Simulation summary

Crystal; Symmetry; Case; measured; Method; Result
NbCoAs; #62; -; -; r²SCAN; bulk modulus 213 GPa
Pb7MnGa16Te16Se16; #5; -; -; HSEsol; volume 28.7 Å³/atom
Ag2IrO4; #10; -; -; r²SCAN; "largest atomic moment 0.49 μB; magnetisation 0.08 T; size of the spin polarisation at Fermi level 5 %; lead of parallel spins over the best other order 5 meV per magnetic atom"
LaFeO3 perovskite; #62; -; saturation moment per atom = 0.0088 μB (orthorhombic perovskite, single crystal, in a saturating field, weak ferromagnetic moment of canted antiferromagnet); r²SCAN+U; net moment 0.00 μB/atom
SrAg2Bi2; #129; -; -; r²SCAN+rVV10; "density 8.60 g/cm³; energy above competing phases 63 meV/atom; cohesive energy 3.05 eV/atom; states at Fermi level 0.27 per eV per atom"
olivine Mg2GeO4; -; Ge antisite on the Mg site (Ge_Mg); -; the study of a defect in HSE06 (with r²SCAN's lattice and size correction); "defect's donor level by HSE06, below the conduction-band bottom 1.88 eV; defect's deepest level by HSE06, from the nearer band edge 1.88 eV"
VBe16Sn7Ge8As32; #81; -; -; r²SCANh; "density 4.98 g/cm³; energy above competing phases 34 meV/atom"
Zr2Pd9Hg; P4/mmm; interstitial C; -; r²SCAN; "binding energy of one added C atom -1.74 eV; volume that one added C atom takes up 7.7 Å³; change of the cell's net moment with one C atom added 0.00 μB"
CaB2C6; #42; -; -; the study of doping limits (r²SCAN, against HSE06's band edges); "n-type doping limit below the conduction-band bottom -0.59 eV; p-type doping limit above the valence-band top 0.50 eV; higher doping limit 0.50 eV"
MgNi3B2; #181; -; -; r²SCAN; "elongation of the equilibrium shape 1.17; flatness of the equilibrium shape 1; share of the equilibrium shape on its main form of face 40 %; mean surface energy of the equilibrium shape 2.253 J/m²; formation energy of a 5 nm particle -0.220 eV per atom; sphericity of the equilibrium shape 0.96"
ZrCuSiAs-type LaZnAsO; #129; -; band gap = 1.5 eV (tetragonal ZrCuSiAs-type, quoted from earlier work); HSE06; calculated least direct gap 1.31 eV
LiSb3O4I2(011) surface; #38; -; -; r²SCAN+rVV10; surface energy 0.40 J/m2